Calculated properties

PET-OMat-S (machine-learned potential) run on cubic Ag-Cd compound AgCd (Pm3̄m), biaxial ε∥ = +0.75%, (001) plane (remark: without LO-TO splitting) finished: highest phonon wavenumber at q = 0 (without LO–TO splitting) = 122 cm-1
PET-OMat-S (machine-learned potential) run on orthorhombic Pt-Cu-Al compound PtCuAl₂ (Cmme) (remark: without LO-TO splitting) finished: highest phonon wavenumber at q = 0 (without LO–TO splitting) = 391 cm-1
DFT-r2SCAN run on tetragonal Ti-Nb-Co compound Ti₃NbCo₂ (P4/mmm) (remark: without LO-TO splitting) finished: highest phonon wavenumber at q = 0 (without LO–TO splitting) = 323 cm-1
SevenNet-l3i5 (machine-learned potential) run on tetragonal AgMn₂SbTe₄ (I4̄2m) (remark: not the ground state; without LO-TO splitting) finished: highest phonon wavenumber at q = 0 (without LO–TO splitting) = 158 cm-1
MACE-MPA-0 (machine-learned potential) run on Dy6Al2O (Fm-3m) (remark: without LO-TO splitting) finished: highest phonon wavenumber at q = 0 (without LO–TO splitting) = 289 cm-1
DFT-PBEsol run on trigonal BaGe₄O₉ (barium tetragermanate) (P321), biaxial ε∥ = -0.8%, (112̄0) plane (remark: without LO-TO splitting) finished: highest phonon wavenumber at q = 0 (without LO–TO splitting) = 875 cm-1
DFT-r2SCAN run on tetragonal Mn-Fe-Cd compound MnFe₂Cd (P4/mmm) (remark: without LO-TO splitting) finished: highest phonon wavenumber at q = 0 (without LO–TO splitting) = 249 cm-1
SevenNet-0 (machine-learned potential) run on Ag6InSb (I4/mmm) (remark: without LO-TO splitting) finished: highest phonon wavenumber at q = 0 (without LO–TO splitting) = 129 cm-1
MACE-MPA-0 (machine-learned potential) run on trigonal Ca₂HgO₃ (calcium mercury oxide) (P3̄m1) (remark: without LO-TO splitting) finished: highest phonon wavenumber at q = 0 (without LO–TO splitting) = 445 cm-1
DFT-PBEsol run on hexagonal Sr₂Zn₂GeSn (P6̄m2) (remark: without LO-TO splitting) finished: highest phonon wavenumber at q = 0 (without LO–TO splitting) = 218 cm-1
PET-OMat-S (machine-learned potential) run on Y3Co4As4 (Immm) (remark: without LO-TO splitting) finished: highest phonon wavenumber at q = 0 (without LO–TO splitting) = 338 cm-1
MACE-MPA-0 (machine-learned potential) run on orthorhombic Ba₃Sn₂O₇ (barium tin oxide) (Cmmm) (remark: without LO-TO splitting) finished: highest phonon wavenumber at q = 0 (without LO–TO splitting) = 619 cm-1
PET-MAD-S 1.6 (machine-learned potential) run on rhombohedral PbSn₄S₅ (lead tin sulfide) (R3̄m) (remark: without LO-TO splitting) finished: highest phonon wavenumber at q = 0 (without LO–TO splitting) = 237 cm-1
PET-MAD-S 1.6 (machine-learned potential) run on monoclinic Ga₃AlN₃P (Pm) (remark: without LO-TO splitting) finished: highest phonon wavenumber at q = 0 (without LO–TO splitting) = 655 cm-1
DFT-PBEsol run on hexagonal ScGaO₃ (scandium gallium oxide) (P6₃/mmc) (remark: without LO-TO splitting) finished: highest phonon wavenumber at q = 0 (without LO–TO splitting) = 720 cm-1
vdW-DF3-opt1 run on tetragonal CO₂ (carbon dioxide) (P4₂/mnm), pressure: 2 GPa (remark: without LO-TO splitting) finished: highest phonon wavenumber at q = 0 (without LO–TO splitting) = 2328 cm-1 [experimental value: CO2 (alpha-CO2 (cubic), Pa-3): highest zone-centre phonon = 2344 cm⁻¹ (film, 65 K, infrared transmission spectroscopy)]
PET-OMat-S (machine-learned potential) run on HfFe2Sn3 (Cmmm) (remark: without LO-TO splitting) finished: highest phonon wavenumber at q = 0 (without LO–TO splitting) = 215 cm-1
vdW-DF3-opt1 run on orthorhombic ScBiO₄ (scandium bismuth oxide) (Cmmm) (remark: without LO-TO splitting) finished: highest phonon wavenumber at q = 0 (without LO–TO splitting) = 665 cm-1
DFT-PBEsol run on rhombohedral Mo-Ru-Cu compound Mo₃Ru₂Cu₃ (R32) (remark: without LO-TO splitting) finished: highest phonon wavenumber at q = 0 (without LO–TO splitting) = 315 cm-1
PET-OMat-S (machine-learned potential) run on rhombohedral Nb-Mo-Ru-Co compound NbMoRuCo₃ (R3m) (remark: without LO-TO splitting) finished: highest phonon wavenumber at q = 0 (without LO–TO splitting) = 356 cm-1
r2SCAN+D3(BJ) run on triclinic C₁₂H₄I₄O₂S₄ (P1̄), pressure: 1.5 GPa (remark: without LO-TO splitting) finished: highest phonon wavenumber at q = 0 (without LO–TO splitting) = 3238 cm-1
PET-OMat-S (machine-learned potential) run on trigonal Pt-Pd-Cu compound Pt₃Pd₂Cu (P3̄m1) (remark: without LO-TO splitting) finished: highest phonon wavenumber at q = 0 (without LO–TO splitting) = 232 cm-1
MACE-MPA-0 (machine-learned potential) run on Ba2BO3Br (P321) (remark: without LO-TO splitting) finished: highest phonon wavenumber at q = 0 (without LO–TO splitting) = 1184 cm-1
DFT-r2SCAN run on tetragonal Ti₂CrIr₂NiGa₂ (P4̄m2) (remark: doubtful; without LO-TO splitting) finished: highest phonon wavenumber at q = 0 (without LO–TO splitting) = 295 cm-1
MACE-MPA-0 (machine-learned potential) run on orthorhombic Pt-Pd-Co compound PtPdCo₃ (Imm2) (remark: without LO-TO splitting) finished: highest phonon wavenumber at q = 0 (without LO–TO splitting) = 228 cm-1
DFT (LDA) run on Si2H2Cl4 (P21/c) (remark: without LO-TO splitting) finished: highest phonon wavenumber at q = 0 (without LO–TO splitting) = 2164 cm-1
PET-OMat-S (machine-learned potential) run on orthorhombic Sc-Pt-Ni-Cu compound ScPtNiCu (Pmmm) (remark: without LO-TO splitting) finished: highest phonon wavenumber at q = 0 (without LO–TO splitting) = 263 cm-1
DFT-HSE06 run on trigonal W₂TiSiC₄ (P3m1) (remark: without LO-TO splitting) finished: highest phonon wavenumber at q = 0 (without LO–TO splitting) = 762 cm-1
MACE-MPA-0 (machine-learned potential) run on rhombohedral SrAlB₂O₆ (R3̄) (remark: without LO-TO splitting) finished: highest phonon wavenumber at q = 0 (without LO–TO splitting) = 1099 cm-1
PET-MAD-S 1.6 (machine-learned potential) run on Ge4S3Te (Amm2) (remark: without LO-TO splitting) finished: highest phonon wavenumber at q = 0 (without LO–TO splitting) = 265 cm-1
HSE06+D3 run on C3H12GaN (R3m), at 6 GPa (remark: without LO-TO splitting) finished: highest phonon wavenumber at q = 0 (without LO–TO splitting) = 3177 cm-1
PET-OMat-S (machine-learned potential) run on tetragonal In₂AgSb (indium silver antimonide) (P4/mmm) (remark: doubtful: it relaxed to a cell whose proportions differ from the given one's by over 8%; without LO-TO splitting) finished: highest phonon wavenumber at q = 0 (without LO–TO splitting) = 99 cm-1